## Cd2 S4 Si1 [#82]
DFT-HSE06 results
theoretical band gap: 3.16 eV

## chalcopyrite MgGeAs2
Boltzmann equation in the hybrid HSE06 results
ratio of the best direction's lattice thermal conductivity to the worst's at 300 K by the Boltzmann equation in HSE06: 1.14
lattice thermal conductivity in its worst direction at 300 K by the Boltzmann equation in HSE06: 15.05 W/(m K)
mean width of the phonons, as a share of their frequency, in HSE06 at 300 K: 0.6 %
mean lattice thermal conductivity at 300 K by the Boltzmann equation in HSE06: 15.75 W/(m K)

## Fe1 Mn7 [#225]
DFT-r2SCAN results
formation energy: 0.06 eV/atom

## In3 Ti1 [#139]
DFT-r2SCAN results
bulk modulus: 83 GPa

## Ni8 Si1 [#139]
DFT-r2SCAN results
share of the positive part of the expansion at 300 K that modes with a negative Grüneisen parameter cancel, by r2SCAN: 0.00 %
mean linear thermal expansion at 300 K in the full quasi-harmonic approximation by r2SCAN: 11.9 10⁻⁶/K

## Cd1 Cu2 Ge1 S2 Te2 [#5]
Boltzmann equation in r²SCAN results
share of the lattice thermal conductivity that is tunnelling between modes at 300 K by the Boltzmann equation in r2SCAN: 2.14 %
ratio of the best direction's lattice thermal conductivity to the worst's at 300 K by the Boltzmann equation in r2SCAN: 1.14
lattice thermal conductivity in its worst direction at 300 K by the Boltzmann equation in r2SCAN: 3.38 W/(m K)
mean width of the phonons, as a share of their frequency, in r2SCAN at 300 K: 2.4 %
mean lattice thermal conductivity at 300 K by the Boltzmann equation in r2SCAN: 3.67 W/(m K)

## In2 Rh2 Th1 (1 3 2) [#36]
r²SCAN+rVV10 results
surface energy: 1.39 J/m2

## N5 Sr2 W2 [#46]
DFT-r2SCAN results
volume: 14.6 Å³/atom

## alpha-FeF3
DFT-r2SCAN results
volume: 12.8 Å³/atom
lab value: volume 12.98 Å³/atom (diffraction)

## Bi3AsTe6 [R3m]
r²SCAN+rVV10 results
magnetic moment: 0.00 μB/atom

## Sr2CuGa [R3m]
Meep, on r²SCAN results
wire-grid extinction ratio at 365 nm: 7.7 dB
wire-grid transmittance at 365 nm: 49 %

## Mo1 O6 Sr2 Zn1 [#87]
Boltzmann equation in r²SCAN results
share of the lattice thermal conductivity that is tunnelling between modes at 300 K by the Boltzmann equation in r2SCAN: 34.09 %
ratio of the best direction's lattice thermal conductivity to the worst's at 300 K by the Boltzmann equation in r2SCAN: 1.20
lattice thermal conductivity in its worst direction at 300 K by the Boltzmann equation in r2SCAN: 1.63 W/(m K)
mean width of the phonons, as a share of their frequency, in r2SCAN at 300 K: 7.2 %
mean lattice thermal conductivity in r2SCAN at 300 K: 1.73 W/(m K)